Ca₂Mo₃O₈ (#2); r2SCAN+U (remark: the magnetic order is undecided); largest atomic moment: 1.08 μB; magnetisation: 0.13 T
Pt4B (P-3m1); r2SCAN meta-GGA (remark: the magnetic order is undecided); largest atomic moment: 0.40 μB; magnetisation: 0.10 T; size of the spin polarisation at Fermi level: 10 %; lead of parallel spins over the best other order: 0.0 meV per magnetic atom
ThCoAlH₂ (#194); r2SCAN meta-GGA; largest atomic moment: 0.61 μB; magnetisation: 0.15 T; size of the spin polarisation at Fermi level: 11 %; lead of parallel spins over the best other order: 12 meV per magnetic atom
Sc9Ti2Ta2C11 (P-1); r2SCAN meta-GGA (remark: the magnetic order is undecided); largest atomic moment: 0.05 μB; magnetisation: 0.04 T; size of the spin polarisation at Fermi level: 99 %
Cu₂Ni₂Mo₃O₁₂ (#15); r2SCAN+U; largest atomic moment: 1.71 μB; magnetisation: 0.00 T; lead of parallel spins over the best other order: -2 meV per magnetic atom
NiV₃O₆ (#206); r2SCAN meta-GGA; largest atomic moment: 1.59 μB; magnetisation: 0.35 T; size of the spin polarisation at Fermi level: 100 %; lead of parallel spins over the best other order: -31 meV per magnetic atom
Li2NiZnSb2 (Pna21); r2SCAN meta-GGA; largest atomic moment: 0.27 μB; magnetisation: 0.00 T; size of the spin polarisation at Fermi level: 0.00 %; lead of parallel spins over the best other order: -5 meV per magnetic atom
SrCa₃Mn₈O₁₆ (#1); r2SCAN+U; largest atomic moment: 3.36 μB; magnetisation: 0.00 T; lead of parallel spins over the best other order: -21 meV per magnetic atom
CmC2 (Cmcm); r2SCAN meta-GGA; largest atomic moment: 6.43 μB; magnetisation: 0.00 T; size of the spin polarisation at Fermi level: 0.00 %; lead of parallel spins over the best other order: -32 meV per magnetic atom
Gd8Ta7WO32 (C2); r2SCAN meta-GGA (remark: the magnetic order is undecided); largest atomic moment: 6.87 μB; magnetisation: 0.52 T; lead of parallel spins over the best other order: -2 meV per magnetic atom
MnAl4Cr3O12 (P-1); r2SCAN+U; largest atomic moment: 3.30 μB; magnetisation: 0.00 T; lead of parallel spins over the best other order: -63 meV per magnetic atom
Mg₂MnTiN₄ (#10); DFT (PBEsol); largest atomic moment: 2.27 μB; magnetisation: 0.00 T; lead of parallel spins over the best other order: -54 meV per magnetic atom
Mn3Fe9Si4 (Amm2); r2SCAN meta-GGA; largest atomic moment: 2.67 μB; magnetisation: 1.86 T; size of the spin polarisation at Fermi level: 2 %; lead of parallel spins over the best other order: 6 meV per magnetic atom [measured: Fe2.25Mn0.75Si (alloy, Fm-3m): ordered moment 2.3 μB (for Fe, B site, neutron diffraction), saturation moment per atom 0.65 μB (saturation magnetization)]
Y₁₁BeW₁₂O₄₈ (#1); r2SCAN+U (remark: the magnetic order is undecided); largest atomic moment: 0.43 μB; magnetisation: 0.01 T; lead of parallel spins over the best other order: 0.0 meV per magnetic atom
CdFe₁₆Ge₇O₃₂ (#215); r2SCAN+U; largest atomic moment: 3.59 μB; magnetisation: 0.00 T; size of the spin polarisation at Fermi level: 0.00 %; lead of parallel spins over the best other order: -10 meV per magnetic atom
Hf₂₉TiO₃₂N₁₈ (#8); r2SCAN meta-GGA (remark: the magnetic order is undecided); largest atomic moment: 1.19 μB
HgMn4In2Te4O24 (P-1); r2SCAN+U; largest atomic moment: 2.54 μB; magnetisation: 0.00 T; lead of parallel spins over the best other order: -1 meV per magnetic atom
NiRh2O4 (Imma); r2SCAN+U; largest atomic moment: 1.63 μB; magnetisation: 0.00 T; lead of parallel spins over the best other order: -5 meV per magnetic atom
Ca₂MnIn₂As₂Te₂ (#194); r2SCAN+rVV10; largest atomic moment: 4.47 μB; magnetisation: 0.00 T; lead of parallel spins over the best other order: -6 meV per magnetic atom
Ni₃IrAs₄Se₄ (#1); r2SCAN meta-GGA (remark: the magnetic order is undecided); largest atomic moment: 0.64 μB; magnetisation: 0.00 T; size of the spin polarisation at Fermi level: 0.00 %; lead of parallel spins over the best other order: -4 meV per magnetic atom
LiCoGa₂ (#225); r2SCAN+rVV10 (remark: the magnetic order is undecided); largest atomic moment: 0.50 μB; magnetisation: 0.00 T; size of the spin polarisation at Fermi level: 0.00 %; lead of parallel spins over the best other order: -3 meV per magnetic atom
MgMnO₂ (#141); r2SCAN+U; largest atomic moment: 4.19 μB; magnetisation: 0.00 T; lead of parallel spins over the best other order: -59 meV per magnetic atom
inverse trirutile Cr₂MoO₆; r2SCAN+U; largest atomic moment: 2.36 μB; magnetisation: 0.00 T; lead of parallel spins over the best other order: -9 meV per magnetic atom
CsFeSi₂O₆ (#1); r2SCAN+U; largest atomic moment: 3.84 μB; magnetisation: 0.00 T; lead of parallel spins over the best other order: -31.3 meV per magnetic atom
V₅Pd₅₁In₈ (#107); r2SCAN meta-GGA (remark: the magnetic order is undecided); largest atomic moment: 1.82 μB; magnetisation: 0.02 T; size of the spin polarisation at Fermi level: 0.00 %; lead of parallel spins over the best other order: -16.1 meV per magnetic atom
Cu₃AuO₄ (#187); r2SCAN meta-GGA; largest atomic moment: 0.92 μB; magnetisation: 0.46 T; size of the spin polarisation at Fermi level: 24 %; lead of parallel spins over the best other order: 9 meV per magnetic atom
KCa₆O₆(O₂) (#11); r2SCAN meta-GGA (remark: the magnetic order is undecided); largest atomic moment: 0.34 μB; magnetisation: 0.05 T; lead of parallel spins over the best other order: -1 meV per magnetic atom
Ni₃MnO₄ (#221); r2SCAN+U; largest atomic moment: 4.16 μB; magnetisation: 0.00 T; lead of parallel spins over the best other order: -84 meV per magnetic atom
Ca₇Cu₈NiO₁₆ (#42); HSE06 hybrid DFT; largest atomic moment: 1.72 μB; magnetisation: 0.00 T
Y₂CoSiI₂ (#160); r2SCAN meta-GGA (remark: the magnetic order is undecided); largest atomic moment: 0.67 μB; magnetisation: 0.04 T; size of the spin polarisation at Fermi level: 54 %; lead of parallel spins over the best other order: 0.0 meV per magnetic atom
Co₃CuGa₄ (#229); r2SCAN+D3; largest atomic moment: 0.84 μB; magnetisation: 0.28 T; size of the spin polarisation at Fermi level: 7 %; lead of parallel spins over the best other order: 11 meV per magnetic atom
U₄Zr₄P₇ (#160); r2SCAN meta-GGA; largest atomic moment: 2.25 μB; magnetisation: 0.00 T; size of the spin polarisation at Fermi level: 0.00 %; lead of parallel spins over the best other order: -8 meV per magnetic atom